Calculated properties

1. AgGaOS [P3m1]: BLYP electronic density of states near the Fermi level (within about 0.2 eV) 0.394 states/eV per atom
2. Hf<sub>2</sub>MoN<sub>3</sub> [P-3m1], +1.2% biaxial strain in the (0001) plane: r²SCAN calculated band gap 0.00 eV
3. Al<sub>3</sub>PtRu<sub>4</sub>Ti<sub>2</sub> [R3m], -1.5% uniaxial strain along [0001]: PET-OMat-S (machine-learned potential) volume 14.0 A^3/atom
4. As<sub>5</sub>In<sub>6</sub>N [P31m]: GGA-PBEsol calculated band gap 0.00 eV
5. MoNbSSe<sub>3</sub> [P3m1]: GFN1-xTB (tight binding) (remark: doubtful: it relaxed to a cell whose proportions differ from the given one's by over 8%) volume 18.2 A^3/atom
6. Hf<sub>3</sub>N<sub>8</sub>Ti<sub>5</sub> [P2/m]: PET-OMat-S (machine-learned potential) (remark: without LO-TO splitting) top zone-centre optical mode 590 cm⁻¹
7. Sn11Si [Cm]: rev-vdW-DF2 (remark: doubtful: it includes the strain energy of another functional's geometry) formation enthalpy 0.04 eV/atom
8. ClCsFH [Ima2]: GGA-PBEsol (remark: doubtful) minimum first-shell distance around F 1.029 Å, maximum first-shell bond length around fluorine 1.029 Å
9. SnSi2 [P6/mmm]: GGA-PBE D<sub>calc</sub> 4.732 g/cc, nearest-neighbor distance averaged over all atoms 2.669 Å, unit-cell edge length a 4.209 Å, lattice parameter c 4.000 Å, shortest interatomic distance involving Sn 3.147 Å
10. AlN<sub>3</sub>Sc<sub>2</sub> [Imm2], on the lattice of In2AlN3: GGA-PBEsol calculated min. direct gap 2.459 eV
11. Te<sub>5</sub>Tl<sub>2</sub> [I4/m], +1.6% biaxial strain in the (110) plane: GGA-PBEsol total energy per atom referenced to zero strain 2.150 meV/atom, direction-averaged in-plane stress σ<sub>ip</sub> (positive for tension) 0.691 GPa
12. NbP [I41md], at 2 GPa: PET-OMAD-S+D3(BJ) (machine-learned potential) (remark: without LO-TO splitting) top zone-centre optical mode 410 cm⁻¹; vs observed: NbP (I41md) at ambient pressure: highest zone-centre phonon 391 cm⁻¹ (single crystal, Raman at room temperature)